S1 Se3 W2 in No. 12; PBE+D3(BJ); calculated minimum direct band gap 1.277 eV
ZrTaCN in P3m1, (11-20) surface, 4.7 Å film; DFT-PBE; γ_surf 2.9 J/m2
Li2 O1 in No. 166, biaxially strained by +2% in the (111) plane; r²SCANh; calculated max. energy gap near EF 6.474 eV; calculated highest occupied to lowest unoccupied eigenvalue gap 6.474 eV; vs experiment: unstrained Li2 O1 (Fm-3m): band gap = 8.0 eV (single crystal)
Br1 Cl1 O1 V1 in No. 44, two-dimensional (2D) nanosheet, 1 layer thick; vdW-DF-C09 (remark: doubtful); work function Φ 5.5 eV
alpha-LiGaO2; vdW-DF-cx; volume 9 Å3/atom; vs experiment: LiGaO2 (Pna21): volume = 10.75 Å³/atom (diffraction)
Bi1 Ca4 In1 in No. 99, Hf at the Ca position (next to 1 Bi, 8 Ca and 4 In), site fraction 1/16; DFT-PBE; cell length a 4.798 Å; c 8.562 Å; mean dopant-site bond length (CN = 13) 3.686 Å; relative change in volume per atom -3.892 %
scheelite ZrGeO4, neutral Ge vacancy, 24 atoms per supercell; DFT-PBEsol (remark: doubtful); M_tot per cell 4 μ_B; largest local spin magnetic moment μ_spin 0.584 μ_B
HfZrNbTe6 in Cm; DFT-PBE (remark: doubtful: it includes the strain energy of another functional's geometry); E_form -0.7 eV per atom
Mg2CdZnS4 in I-42m, Sb substituting for Zn, under +1.2% of biaxial strain in the (001) plane, 1 in 4; SevenNet-0 (machine-learned potential); energy of substitution 2.0 eV
RhCuAl2 in P4/mmm, Zn substituting for Al, 1 in 16; DFT-PBEsol; N(E) within ~0.4 eV of EF 0.317 states/eV per atom
C2 Mo1 V1 (10-10) surface in No. 166, 4.3 Å thick layer; DFT-PBEsol; work function Φ 4.5 eV
C3 Ti2 V1 (001) surface in No. 71, 18.0 Å thick layer; DFT-PBEsol; mean nearest-neighbour distance 2.076 Å; film thickness t from the outermost nuclear positions 16.33 Å; min. internuclear distance 2.002 Å
As1 Co2 S2 Sb1 in No. 4; PET-OMat-S+D3(BJ) (machine-learned potential); volume 15 Å3/atom
L12 AuCu3 in Pm-3m; EAM (force field); volume 13 Å3/atom; vs experiment: volume = 13.08 Å³/atom (diffraction)
Cd4 O16 Y1 Zn11 in No. 1; DFT-PBE; calculated max. energy gap near EF 0.466 eV; calculated highest occupied to lowest unoccupied eigenvalue gap 0.000 eV
As2 Co1 Ni1 in No. 164; PET-OMat-S (machine-learned potential); volume 14 Å3/atom